DFT results

Task: estimate the r2SCAN result for S1 Se3 Zn4 (Amm2, No. 38).
Answer: atomic volume 21.9 Å3/atom

Q: What does PBEsol give for Ti2SnN (P63/mmc) (-1% biaxial strain in the (0001) plane)?
A: The atomic volume is 14.0 Å3/atom.

Task: estimate the r2SCAN+rVV10 result for Te2 V1 (P-3m1, No. 164).
Answer: atomic volume 25.9 Å3/atom
In experiments on Te2 V1 (C2/m), the volume is 24.47 Å³/atom (diffraction).

Q: What does PET-MAD-S 1.6 (machine-learned potential) give for CsLiCdSe2 (C2)?
A: The atomic volume is 28.8 Å3/atom.

Q: What does rev-vdW-DF2 give for Ge2 Sb2 Se5 (P-3m1, No. 164) (-1% uniaxial strain along [1-100])?
A: The atomic volume is 25.2 Å3/atom.

Q: What does rSCAN give for Ag1 Hf1 Pd1 (I4mm, No. 107)?
A: The atomic volume is 17.5 Å3/atom.

Task: estimate the PET-OMat-S (machine-learned potential) result for Ir1 Rh1 V3 (Cmcm, No. 63).
Answer: atomic volume 13.8 Å3/atom

Task: estimate the CHGNet 0.3.0 (machine-learned potential) result for Ce1 Co1 Ge1 H1 (P4/nmm, No. 129) (remark: doubtful: it relaxed to a cell whose proportions differ from the given one's by over 8%).
Answer: atomic volume 14.5 Å3/atom
As measured, it has a volume of 15.78 Å³/atom (diffraction).